First-principles data

## rhombohedral boron nitride, isolated sheet, 3 ML
HSE06@PBE results
computed lowest direct band-gap energy E_dir: 5.811 eV
measured: BN (hexagonal (h-BN), P63/mmc): smallest direct gap = 6.45 eV (film, doped, 300 K, photocurrent excitation spectroscopy)

## trigonal CuYTe2 in P3m1, no. 156, (11-20) face, 8.6-Å-thick slab
DFT (LDA) results
computed lowest direct band-gap energy E_dir: 1.213 eV

## GeSi5 in P3m1, (11-20) surface, 3.9 Å film, hydrogen-capped
DFT (LDA) results
computed lowest direct band-gap energy E_dir: 2.133 eV

## monoclinic GeSiO4 in P21, no. 4
HSE06@PBE results
computed lowest direct band-gap energy E_dir: 6.184 eV

## rutile-type silica
rVV10 results
computed lowest direct band-gap energy E_dir: 5.113 eV
measured: optical gap = 8.75 eV (single crystal, 290 K, optical absorption threshold)

## monoclinic SnSi2 in C2/m, no. 12, (100) face, d_slab = 18.5 Å, hydrogen termination
DFT-HSE06 results
computed lowest direct band-gap energy E_dir: 1.127 eV

## monoclinic Bi2Sb2S3Te3 in Cm, no. 8, isolated sheet, 2 ML
HSE06@PBE results
computed lowest direct band-gap energy E_dir: 0.763 eV

## ilmenite cadmium metastannate in R-3, no. 148, (11-20) face, 11.0-Å-thick slab
PBE0 results
computed lowest direct band-gap energy E_dir: 3.298 eV
measured: bulk CdSnO3 (ilmenite, R-3): band gap = 3.07 eV

## WMoS3Se in Cm, sheet, 1 layer
PBE0@PBE results
computed lowest direct band-gap energy E_dir: 3.041 eV

## γ-tellurium dioxide
HSE06@PBE results
computed lowest direct band-gap energy E_dir: 4.359 eV
measured: TeO2 (alpha-TeO2 (paratellurite), P41212): smallest direct gap = 3.79 eV (powder, diffuse reflectance spectroscopy)

## LuCuS2 in P3m1
HSEsol results
computed lowest direct band-gap energy E_dir: 3.111 eV

## InBr3 in C2/m, sheet, 2 layers
DFT (LDA) results
computed lowest direct band-gap energy E_dir: 2.561 eV